Compound	Space group	Case	Method	Remark	Result	measured
rutile tin dioxide	P4₂/mnm	-	vdW-DF	doubtful	elastic stiffness constant C11 108.3 GPa; elastic stiffness constant C12 168.2 GPa; elastic stiffness constant C13 98.79 GPa; elastic stiffness constant C33 310.2 GPa; elastic stiffness constant C44 68.39 GPa	C11 = 261.7 GPa (cassiterite (rutile structure), 298 K), C12 = 177.2 GPa (cassiterite (rutile structure), 298 K), C13 = 155.5 GPa (cassiterite (rutile structure), 298 K), C33 = 449.6 GPa (single crystal), C44 = 103.1 GPa (single crystal, 300 K)
defect chalcopyrite ZnGa2Se4	I-4	-	optB88-vdW	-	direction-averaged hole mass m_h (harmonic mean) 0.275 m0	-
ZrHf₄N₅	Immm	-	DFT-PBEsol	-	volume per atom 11.4 Å³/atom	-
Al3As2Sb	Imm2	-	DFT-PBE	doubtful	direction-averaged hole mass m_h (harmonic mean) 0.219 m0	-
Pd₃Co₅	C2/m	-4.5% axial strain along [010] at fixed cross-section	vdW-DF-cx	-	density of states N(E) averaged over approximately E_F ± 0.2 eV 0.977 states/eV per atom; spin polarisation near the Fermi level -71.57 %; maximum atom-resolved spin moment 1.790 Bohr magnetons	-
SnHfO₄	Cmmm	-	GW (G0W0@LDA)	-	calculated smallest direct gap 3.991 eV	-
InAl₃P₄	P-43m	under biaxial strain of +1% in the (001) plane	GFN1-xTB (tight binding)	-	volume per atom 22.8 Å³/atom	-
Al₄AsP₃	P-43m	under biaxial strain of +1.5% in the (111) plane	GFN1-xTB (tight binding)	-	lowest optical-branch frequency at the BZ center (negative for an imaginary mode) 100.6 cm^-1	-
TiNbAlC	P-6m2	P-6m2 order with 33% unlike pairs	optB88-vdW	-	density of states N(E) averaged over approximately E_F ± 0.4 eV 0.350 states/eV per atom; energy per atom referenced to the P-3m1 atomic arrangement -23.46 meV atom⁻¹	-
InAlN2	R3m	at 1.5 GPa	revPBE	-	calculated electronic band gap 0.76 eV	Al0.5In0.5N (alloy, wurtzite, P63mc): optical gap = 2.56 eV (film, sputtered on sapphire, degenerate n-type 10^20-10^21 cm-3, Burstein-Moss shifted)
AlNiLi₂O₄	C2/m	under biaxial strain of +0.75% in the (001) plane	SevenNet-l3i5 (machine-learned potential)	-	ΔE vs. the undeformed cell 0.657 meV atom⁻¹; mean in-plane stress σ_∥ (positive = tensile) 1.644 GPa	-
Ti₃HfSi₈	Amm2	-	DFT (r2SCAN)	-	distance from titanium to the furthest atom in its first coordination sphere 2.934 angstrom	-
TiNb₂HfO₈	Pm	-	TPSS	doubtful: it includes the strain energy of another functional's geometry	formation energy -2.91 eV per atom	-
NiPt₂Fe	P4/mmm	-	EAM (force field)	-	volume per atom 12.7 Å³/atom	-
Sn₄Ni₄AuAg	Pm	uniaxial strain ∥ [010]: +1.2%	DFT (LDA)	-	volume per atom 16.2 Å³/atom	-
nickel carbonate	R-3c	under biaxial strain of +1% in the (0001) plane	mBJ	-	maximum atom-resolved spin moment 1.826 Bohr magnetons	NiCO3 (R-3c): ordered moment = 1.9 μB (for Ni, at 4.5 K, by neutron diffraction, on a powder)
D022 Ni₃V	-	uniaxial strain ∥ [001]: -0.5%	DFT-PBEsol	-	density of states N(E) averaged over approximately E_F ± 0.2 eV 0.654 states/eV per atom; average Fermi velocity 2.745 10⁵ m/s; ΔE vs. the undeformed cell 0.209 meV atom⁻¹; applied uniaxial stress (σ > 0 for tension) -1.138 GPa	-
Ga2InAs2Sb	Cm	-	PET-OMat-S (machine-learned potential)	-	volume per atom 27.7 Å³/atom	-
Ru₃Mo	P6₃/mmc	under biaxial strain of -1.5% in the (0001) plane	SevenNet-l3i5 (machine-learned potential)	-	ΔE vs. the undeformed cell 9.588 meV atom⁻¹; mean in-plane stress σ_∥ (positive = tensile) -7.463 GPa	-
Cs2GeF6	Fm-3m	on the lattice of Cs2SiF6	DFT (r2SCAN)	-	lowest optical-branch frequency at the BZ center (negative for an imaginary mode) 69.06 cm^-1; average ε_∞ 2.051; n_avg (long-wavelength limit, mean over directions) 1.432; optical anisotropy Δn (n_e − n_o) 0.000	-
Cs2AlGaS4	C2	+1.2% biaxial strain in the (001) plane	rev-vdW-DF2	-	ΔE vs. the undeformed cell 0.842 meV atom⁻¹; mean in-plane stress σ_∥ (positive = tensile) 0.358 GPa	-
Ni₆PtFe	P4/mmm	-	WC	doubtful: it includes the strain energy of another functional's geometry	formation energy -0.06 eV per atom	-
LiFeP2O7	P21	-1.5% biaxial strain in the (001) plane	CHGNet 0.3.0 (machine-learned potential)	-	volume per atom 12.0 Å³/atom	unstrained LiFeP2O7 (P21): volume = 11.60 Å³/atom (diffraction)
cooperite (platinum(II) sulfide)	-	under biaxial strain of -0.75% in the (001) plane	DFT-PBE	-	volume per atom 18.9 Å³/atom	unstrained PtS (P42/mmc): volume = 18.36 Å³/atom (diffraction)